{"formula": "monoclinic C10H8N2S2", "sg": "#14", "xc": "r2SCAN+D4", "volume [Å3/atom]": 10.6, "experimental value": "volume 10.94 Å³/atom (153 K, diffraction)"}
{"formula": "monoclinic LaSc3As4Se4", "sg": "#6", "xc": "DFT (PBEsol)", "volume [Å3/atom]": 20.5}
{"formula": "tetragonal Zr5TaGe4", "sg": "#83", "case": "under biaxial strain of +2% in the (001) plane", "xc": "DFT (PBEsol)", "volume [Å3/atom]": 18.8}
{"formula": "orthorhombic Cd4OS3", "sg": "#31", "case": "-3% [100] uniaxial strain", "xc": "r2SCAN meta-GGA", "volume [Å3/atom]": 22.7}